DFT results

We ran DFT (r2SCAN) on orthorhombic Co1 Cs2 O4 Zn1 (Cmc2₁) and found that its volume is 19.3 Å³ per atom.

When monoclinic Ba1 F6 O1 V2 (Cc) is calculated with DFT (r2SCAN), the density is 4.68 g/cm³, the energy above competing phases is 21 meV/atom and the cohesive energy is 5.42 eV/atom.

We ran hybrid DFT (HSE06) on K7As3 (R3m) and found that its formation energy is -0.35 eV per atom.

As measured, As2 Ba1 Ge2 (P42mc) has a volume of 26.26 Å³/atom (diffraction). We ran r2SCAN+rVV10 on tetragonal As2 Ba1 Ge2 (P4₂mc) and found that its volume is 26.5 Å³ per atom.

When cubic Cs1 O1 Rb1 (F4̄3m) is calculated with r2SCAN+rVV10, the density is 4.74 g/cm³, the energy above competing phases is 37 meV/atom and the cohesive energy is 2.61 eV/atom.

When monoclinic Co3 Li2 Mn1 O6 (C2/m) is calculated with r2SCAN+U, the net magnetic moment is 1.00 μB per atom.

We ran DFT (r2SCAN) on trigonal Pd1 Pt2 Sn3 Ti3 (P3m1) and found that its density is 9.34 g/cm³, its energy above competing phases is 0 meV/atom and its cohesive energy is 5.20 eV/atom.

When monoclinic Cd2 Lu1 Nb1 O6 (P2₁/c) is calculated with hybrid DFT (HSE06), the calculated band gap is 4.13 eV.

When trigonal Fe1 Nb1 Se2 (P3m1) (double counting: fixed, kelvin: 600) is calculated with PBEsol+DMFT at 600 K with a fixed double counting, the magnetic ions' share of the states at the poorer edge of the gap by DMFT, taken as 0 if there is no gap or a wide band sets it is 0.0 %.

When hexagonal B1 Be1 Ta1 (P6₃/mmc) is calculated with DFT (r2SCAN), the volume is 9.9 Å³ per atom.

When hexagonal As1 Sr3 Te2 (P6₃/mcm) is calculated with DFT (PBE), the volume is 36.2 Å³ per atom.

In the lab, BiFeO3 (R3c) shows a bulk modulus of 100 GPa (powder, synchrotron XRD in a diamond anvil cell at room temperature). We ran DFT (r2SCAN) on rhombohedral BFO (R3c) and found that its bulk modulus is 109 GPa.

When Ba2SrTaO6 (I4/m) is calculated with DFT (r2SCAN), the volume is 16.4 Å³ per atom.

When orthorhombic Nb1 Os1 Ta1 (Amm2) is calculated with DFT (r2SCAN), the volume is 16.8 Å³ per atom.

When tetragonal As1 La1 O1 Pd1 (P4/nmm) is calculated with DFT (PBE), the net magnetic moment is 0.00 μB per atom.

When orthorhombic Bi1 In2 Na3 Sn2 (Cmcm) is calculated with DFT (LDA), the formation energy is -0.23 eV per atom.